Simulation summary

InSiS in R-3m by r2SCAN+rVV10 => mean atomic volume 24 Å3/atom
Gd2CCl in P6_3/mmc by r2SCAN => mean atomic volume 20 Å3/atom
Hf3TaRu4 in P4/mmm by r2SCAN => mean atomic volume 17 Å3/atom
SrNb2V2O11 in Cm by r2SCAN+U => mean atomic volume 15 Å3/atom
molybdenum sulfide selenide in P-3m1 by r2SCAN+D4 => mean atomic volume 20 Å3/atom
Mg3ZrIr4 in P4/mmm by r2SCAN => mean atomic volume 15 Å3/atom
KHoO2 in R-3m by r2SCAN+rVV10 => mean atomic volume 16 Å3/atom
InNbS2 in P-6m2 by r2SCAN => mean atomic volume 21 Å3/atom
Cu2As in P4/nmm by r2SCAN+rVV10 => mean atomic volume 14 Å3/atom; vs observed: volume 14.21 Å³/atom (diffraction)
MgHgCd2Se4 in I-42m by r2SCAN => mean atomic volume 28 Å3/atom
Ba6Ga3O in Cmc21 by r2SCAN => mean atomic volume 40 Å3/atom
Ba3Nb6Si4O26 in P31m, no spin by r2SCAN => mean atomic volume 14 Å3/atom; vs observed: Ba3Nb6Si4O26 (P-62m): volume 14.19 Å³/atom (diffraction)